{"formula": "4H-Cu", "sg": "P6_3/mmc, #194", "measured": "Cu (Fm-3m): volume 11.81 Å³/atom (diffraction)", "xc": "PET-OMAD-S (machine-learned potential)", "average volume per atom [Å^3/atom]": 11}
{"formula": "potassium manganese zinc fluoride KMnZn3F9", "sg": "P-6c2, #188", "xc": "PBE+U", "magnetization M [Bohr magnetons per atom]": 0.4}
{"formula": "rock salt AgCl", "sg": "Fm-3m, #225", "measured": "band gap 3.2 eV (rock-salt, 300 K, indirect)", "xc": "GW (G₀W₀@PBEsol)", "computed bandgap energy [eV]": 2.1}
{"formula": "TiSi2GeO8", "sg": "P-1, #2", "case": "at a pressure of 4 GPa", "xc": "r2SCAN", "average volume per atom [Å^3/atom]": 9}
{"formula": "In4PSb3", "sg": "Cm", "case": "+2.4% biaxial strain in the (010) plane", "xc": "PET-OMAD-S+D3(BJ) (machine-learned potential)", "average volume per atom [Å^3/atom]": 32}
{"formula": "AuAgAl", "sg": "R3m", "xc": "PBEsol", "remark": "doubtful", "mean magnitude of the group velocity on the Fermi surface [10⁵ m/s]": 9.567}
{"formula": "PdRuCo8 intermetallic", "sg": "P2/m, #10", "case": "-3% biaxial (010) strain at constant perpendicular cell length", "xc": "MACE-MPA-0 (machine-learned potential)", "energy relative to the unstrained structure [meV per atom]": 34.17, "direction-averaged in-plane stress σip (positive for tension) [GPa]": -17.09}
{"formula": "t-Se", "measured": "volume 26.10 Å³/atom (diffraction)", "xc": "LDA", "remark": "doubtful: it relaxed to a cell whose proportions differ from the given one's by over 8%", "average volume per atom [Å^3/atom]": 23}
{"formula": "FeNi2Pt intermetallic", "sg": "Pmmm, #47", "xc": "EAM (force field)", "average volume per atom [Å^3/atom]": 12}
{"formula": "hafnium tungsten vanadium oxide HfWV2O8", "sg": "Cmmm, #65", "case": "nonmagnetic calculation", "xc": "HSE06", "computed bandgap energy [eV]": 0.0}
{"formula": "tungsten telluride WTe2", "case": "atomically thin sheet, uniaxially strained in-plane by +0.8%, normal to a shortest lattice vector", "xc": "PBEsol", "average nearest-neighbor distance [Å]": 2.708, "thickness excluding van der Waals radii [Å]": 3.612, "distance from tungsten to the closest atom in its first coordination shell [Å]": 2.708, "largest W–ligand distance in the first coordination shell [Å]": 2.713, "in-plane transverse strain [%]": -0.111}
{"formula": "HfTiO4", "sg": "P-4m2", "xc": "r2SCAN+SOC", "remark": "without LO-TO splitting", "maximum zone-center phonon frequency (no LO-TO splitting) [cm-1]": 702}
{"formula": "ordered In0.5Ga0.5Sb", "sg": "P3m1, #156", "case": "+1% equibiaxial strain in (0001)", "xc": "SevenNet-0 (machine-learned potential)", "energy relative to the unstrained structure [meV per atom]": 1.189, "direction-averaged in-plane stress σip (positive for tension) [GPa]": 0.579}
{"formula": "B3PAs2", "sg": "Imm2, #44", "case": "+0.8% equibiaxial strain in (100)", "xc": "PBEsol", "energy relative to the unstrained structure [meV per atom]": 1.919, "direction-averaged in-plane stress σip (positive for tension) [GPa]": 3.008}
{"formula": "BaCr2Sb2S", "sg": "P4/mmm, #123", "xc": "PBEsol", "magnetization M [Bohr magnetons per atom]": 1.2}
{"formula": "TaW2MoS8", "sg": "Pmm2", "xc": "GFN1-xTB (tight binding)", "remark": "without LO-TO splitting", "maximum zone-center phonon frequency (no LO-TO splitting) [cm-1]": 445}